formula; space group; case; method; remark; result; experiment
Rb2AgInF6; Fm-3m; -; r2SCAN meta-GGA; -; "a 8.919 Å; theoretical density 4.752 g cm⁻³; average distance from each atom to its closest neighbor 2.324 Å"; a = 8.897 Å (cubic elpasolite)
LiOsO3; R-3c; -1.5% biaxial strain in the (0001) plane; r2SCAN meta-GGA; -; "a 5.014 Å; cell length c 13.29 Å; theoretical density 8.438 g cm⁻³; average distance from each atom to its closest neighbor 1.879 Å; minimum distance from Li to its nearest neighbors 1.866 Å; maximum first-shell Li–neighbour separation r_max 1.866 Å"; unstrained LiOsO3 (R-3c): a = 5.064, c = 13.211 Å (300 K, neutron powder diffraction)
Pt3Cd4; C2/m; -; DFT (PBE); -; "a 12.55 Å; b-axis length 4.473 Å; cell length c 5.558 Å; theoretical density 11.66 g cm⁻³; average distance from each atom to its closest neighbor 2.748 Å; lattice parameter β (conventional cell) 109.1 °"; -
Ag6InSn; P4/mmm; -1.5% biaxial strain in the (001) plane; r2SCAN meta-GGA; -; "a 5.833 Å; cell length c 4.353 Å; theoretical density 9.875 g cm⁻³; average distance from each atom to its closest neighbor 2.907 Å; minimum distance from Ag to its nearest neighbors 2.898 Å; maximum first-shell Ag–neighbour separation r_max 3.007 Å"; -
Au3NbS2Te2; Cmm2; -; DFT (PBEsol); doubtful; "a 7.836 Å; average distance from the Au site to its 2 nearest neighbors 2.449 Å"; -
In2GaSb3; Imm2; -; DFT (PBEsol); -; "a 4.507 Å; b-axis length 13.53 Å; cell length c 6.392 Å; theoretical density 5.662 g cm⁻³; average distance from each atom to its closest neighbor 2.707 Å"; -
WSiC2; Pmn21; -; DFT (PBEsol); -; "a 3.083 Å; b-axis length 6.635 Å; cell length c 4.490 Å; theoretical density 8.532 g cm⁻³; average distance from each atom to its closest neighbor 1.908 Å; minimum distance from C to its nearest neighbors 1.875 Å"; -
BaSrZr2S6; P-6m2; at 0.5 GPa; DFT (PBEsol); -; "a 6.684 Å; cell length c 6.111 Å; theoretical density 4.212 g cm⁻³; average distance from each atom to its closest neighbor 2.694 Å; minimum distance from S to its nearest neighbors 2.532 Å; maximum first-shell S–neighbour separation r_max 2.532 Å"; -
tetragonal WO3; P4/ncc; at 2 GPa; DFT (PBEsol); -; "a 5.210 Å; cell length c 7.788 Å; theoretical density 7.283 g cm⁻³; average distance from each atom to its closest neighbor 1.835 Å; minimum distance from O to its nearest neighbors 1.772 Å; maximum first-shell O–neighbour separation r_max 1.899 Å"; "WO3 (P21/c) at ambient pressure: density = 7.16 g/cm³ (specific gravity); WO3 (P4/ncc) at ambient pressure: a = 5.288, c = 7.863 Å (diffraction)"
Hf3ZrO8; P-4m2; -; r2SCAN meta-GGA; -; "a 3.571 Å; cell length c 10.38 Å; theoretical density 9.471 g cm⁻³; average distance from each atom to its closest neighbor 2.058 Å"; -
Ge4SSe3; P21; +1.2% uniaxial strain along [010]; rev-vdW-DF2; -; "a 7.637 Å; b-axis length 4.422 Å; cell length c 11.51 Å; theoretical density 5.066 g cm⁻³; average distance from each atom to its closest neighbor 2.543 Å; minimum distance from Ge to its nearest neighbors 2.462 Å"; -
siderite (FeCO3); R-3c; no spin; DFT (PBEsol); -; "a 4.470 Å; cell length c 13.81 Å; theoretical density 4.829 g cm⁻³; average distance from each atom to its closest neighbor 1.432 Å"; FeCO3 (siderite, R-3c): a = 4.72, c = 15.46 Å (about 95% FeCO3), density = 3.96 g/cm³ (specific gravity)